Simulation summary

We ran HSE03 on LaLiTi2O6 (P4/mmm) and found that its calculated E$_{gap}$ is 3.2 eV.

We ran PBE on cubic barium stannate and found that its Voigt–Reuss–Hill shear modulus is 86.99 GPa, its E$_{VRH}$ is 209.9 GPa, its elastic stiffness constant C$_{11}$ is 226.9 GPa, its elastic stiffness constant C$_{12}$ is 65.18 GPa and its elastic stiffness constant C$_{44}$ is 91.32 GPa. Experiment gives it a shear modulus of 99.9 GPa (cubic, ceramic) and a Young's modulus of 244 GPa (ceramic, 298 K, 95% dense).

When a sheet of GeTe (germanium telluride) (under an in-plane biaxial strain of +1%) is calculated with HSE06@PBE, the calculated E$_{gap}$ is 1.3 eV.

We ran PBE+D4 on GaP (gallium phosphide) (P6$_3$mc) (constrained to the InP lattice) (remark: doubtful) and found that its elastic stiffness constant C$_{44}$ is 29.81 GPa, its Poisson's ratio from the Hill-averaged bulk and shear moduli is -0.059, its longitudinal acoustic velocity (polycrystalline average) is 4.120 km s⁻¹, its S-wave velocity of the polycrystalline material is 2.993 km s⁻¹ and its θ$_D$ from elastic constants is 325.7 K. Experimentally, unstrained GaP (F-43m) has a Poisson's ratio of 0.244 (isotropic average of measured elastic constants), a longitudinal speed of sound of 6.32 km/s (298 K) and a transverse speed of sound of 3.75 km/s. Experimentally, unstrained GaP (cubic, F-43m) has a Debye temperature of 460 K.

When Ti4C3 (R3m) (-1% uniaxial strain along [0001]) is calculated with PBEsol, the density of states within about 0.2 eV of the Fermi energy is 0.391 states/eV per atom, the strain-induced change in total energy is 1.006 meV/atom and the applied uniaxial stress (σ > 0 for tension) is -2.752 GPa.

When ordered Hg$_{0.5}$Mg$_{0.5}$Se$_{0.5}$Te$_{0.5}$ (R3m) is calculated with PBE, the lowest Γ-point phonon frequency excluding acoustic modes (imaginary reported as negative) is 27.39 cm⁻¹.

When AlAsO$_4$ (aluminum arsenate) (P$\bar{4}$2$_1$m) is calculated with PBE, the electron effective mass m* is 0.33 m_0.

When InPdLi$_2$ (F$\bar{4}$3m) is calculated with PBE, the mean atomic volume is 16 Å³/atom.

When Hg$_2$Na$_2$CSe (P$\bar{6}$m2) is calculated with vdW-DF-cx (remark: doubtful: it relaxed to a cell whose proportions differ from the given one's by over 8%), the heat of formation is 0.4 eV per atom.

When VTa$_2$Co$_2$O$_8$ (C2/c) is calculated with PBE+U, the heat of formation is -2.6 eV per atom.

We ran PBEsol on Hf$_2$BiLiO$_6$ (P4/mmm) and found that its calculated E$_g$^dir is 2.458 eV.

When ordered Na$_{0.5}$Li$_{0.5}$CrF$_4$ (Immm) (under biaxial strain of +2.4% in the (100) plane, other dimensions fixed) is calculated with PBEsol, the magnetic moment is 0.5 μB/atom.